Simulation summary

compound, space group, theory, result, measured
Ga1 Pt4 Si3 Sr2, P-4m2, DFT-r2SCAN, unscreened Drude plasma energy 4.58 eV; unscreened plasma energy (minimum over polarisation directions) 3.07 eV; lowest-energy plasmon 15.38 eV; LSPR quality factor −ε′/ε″ (λ = 633 nm) 0.60; αs (opaque sample) 35 %; T_lum (film thickness 10 nm) 35 %, -
Ni1 Ta1 Te5, Cmcm, r²SCAN+rVV10, unscreened Drude plasma energy 3.00 eV; unscreened plasma energy (minimum over polarisation directions) 1.36 eV; lowest-energy plasmon 18.42 eV; αs (opaque sample) 51 %; T_lum (film thickness 10 nm) 37 %; width of the hyperbolic frequency range 0.00 eV, "plasma energy 2.6 eV (single crystal, along c, Drude-Lorentz fit to polarized infrared reflectance)"
Ba1 Ga2 Mg1 Si1, Imm2, DFT-r2SCAN, unscreened Drude plasma energy 2.73 eV; unscreened plasma energy (minimum over polarisation directions) 2.21 eV; lowest-energy plasmon 12.08 eV; αs (opaque sample) 46 %; T_lum (film thickness 10 nm) 20 %; width of the hyperbolic frequency range 0.00 eV, -
Ca3 Ni2 Si3, Cmcm, DFT-r2SCAN, unscreened Drude plasma energy 3.70 eV; unscreened plasma energy (minimum over polarisation directions) 2.36 eV; lowest-energy plasmon 14.24 eV; LSPR quality factor −ε′/ε″ (λ = 633 nm) 0.06; αs (opaque sample) 45 %; T_lum (film thickness 10 nm) 38 %, -